rhombohedral Y₄C₂SeS [R3m, no. 160] (superlattice with 1/1 periodicity) was studied in PBEsol, where its calculated band-gap energy equals 0.22 eV.

monoclinic TiSnO₄ [P2/c, no. 13] (superlattice with 1/1 periodicity) was studied in HSE06, where its calculated band-gap energy equals 4.33 eV.

hexagonal InSnCu₂ [P6̄m2, no. 187] (superlattice with 1/1 periodicity) was studied in LDA, where its calculated band-gap energy equals 0.00 eV.

Within r2SCAN, monoclinic TaNbNi₃ [P2₁/m, no. 11] (superlattice with 2/2 periodicity) is found to have a calculated band-gap energy of 0.00 eV.

Within HSEsol, Rb2TeSeS4 [P1] is found to have a calculated band-gap energy of 2.07 eV.

Within HISS, cubic BaSnO3 [Pm-3m] is found to have a calculated band-gap energy of 3.96 eV. In the lab, it shows a band gap of 3.0 eV (cubic perovskite, indirect, approximate).

Within SCAN, tetragonal AgGa₃As₂Se₂ [P4̄m2, no. 115] is found to have a calculated band-gap energy of 0.30 eV.

Pt2Rh2CuAl3 [Pmmm] (1 + 1 superlattice) was studied in mTASK, where its calculated band-gap energy equals 0.00 eV.

tetragonal CoNiGa₂ [P4/mmm, no. 123] (superlattice with 1/1 periodicity) was studied in HSE06, where its calculated band-gap energy equals 0.00 eV.

NbPt [Pmma] was studied in PBEsol+DMFT, where its calculated band-gap energy equals 0.00 eV. When NbPt (phase not stated) is measured, the band gap is 0 eV (a metal, no gap).

Within rev-vdW-DF2, D0a Cu₃Al is found to have a calculated band-gap energy of 0.00 eV.

orthorhombic Fe₃Co₃Pt₂ [Pmm2, no. 25] (superlattice with 1/1 periodicity) was studied in MS-B86bl, where its calculated band-gap energy equals 0.00 eV.

cubic CdSe (cadmium selenide) [Fm3̄m, no. 225] was studied in TM, where its calculated band-gap energy equals 0.00 eV. In experiments on CdSe (P63mc), the band gap is 1.7 eV (bulk).

Within LDA, rhombohedral TaSeS [R3m, no. 160] (superlattice with 4/4 periodicity) is found to have a calculated band-gap energy of 0.00 eV. Experiment gives TaSeS (phase not stated) a band gap of 0 eV (a metal, no gap).

Within HSE06, ζ′-Au₅Sn is found to have a calculated band-gap energy of 0.00 eV. Experiment gives it a band gap of 0 eV (a metal, no gap).

trigonal Hf₆Ge₂N [P3̄1m, no. 162] was studied in HSE06, where its calculated band-gap energy equals 0.00 eV.

monoclinic Ag₄SiGeS₂Te₄ [Cm, no. 8] (superlattice with 1/1 periodicity) was studied in GW (G₀W₀@r²SCAN), where its calculated band-gap energy equals 0.87 eV.

Within r2SCAN, monoclinic WBC [P2/m, no. 10] (superlattice with 1/1 periodicity) is found to have a calculated band-gap energy of 0.00 eV.

Within PBEsol, tetragonal Ru₂Co₂Cu₂AlGa [P4mm, no. 99] (superlattice with 1/1 periodicity) is found to have a calculated band-gap energy of 0.00 eV.

Within HSEsol, HfFeIr2Co2Ga2 [P-4m2] is found to have a calculated band-gap energy of 0.00 eV.

cubic YOs₂ [Fd3̄m, no. 227] was studied in HISS, where its calculated band-gap energy equals 0.00 eV. When YOs2 (C14, P63/mmc) is measured, the band gap is 0 eV (a metal, no gap).

orthorhombic AgCuAuInBi₂ [Pmm2, no. 25] (superlattice with 1/1 periodicity) was studied in SCAN, where its calculated band-gap energy equals 0.00 eV.

3R-tantalum diselenide was studied in LDA, where its calculated band-gap energy equals 0.00 eV. In the lab, TaSe2 (R3m) shows a band gap of 0 eV (a metal, no gap).

orthorhombic Cu₂O₃ (copper(III) oxide) [Fdd2, no. 43] was studied in HSE06, where its calculated band-gap energy equals 1.43 eV.

Within HSE06, tetragonal LiHg₂InS₄ [I4̄, no. 82] is found to have a calculated band-gap energy of 1.88 eV.

Within PBEsol, orthorhombic GdYRu₂Pd₂ [Imm2, no. 44] (superlattice with 1/1 periodicity) is found to have a calculated band-gap energy of 0.00 eV.

Within SCAN, trigonal CdHgTe₂ [P3m1, no. 156] (superlattice with 1/1 periodicity) is found to have a calculated band-gap energy of 0.00 eV.

Within HSE06, orthorhombic Co₂Cu₃Pd₃ [Pmmn, no. 59] (superlattice with 2/2 periodicity) is found to have a calculated band-gap energy of 0.00 eV.

tetragonal AgCu₂Br₄ [P4̄2m, no. 111] was studied in WC, where its calculated band-gap energy equals 0.00 eV.

orthorhombic LaCuAu₂ [Cmcm, no. 63] was studied in vdW-DF-C09, where its calculated band-gap energy equals 0.00 eV.

orthorhombic ditungsten carbide was studied in MS2, where its calculated band-gap energy equals 0.00 eV. When it is measured, the band gap is 0 eV (orthorhombic, metallic, no gap).

Within M06-SX, monoclinic Rb₂HfF₄Br₂ [C2/m, no. 12] is found to have a calculated band-gap energy of 6.61 eV.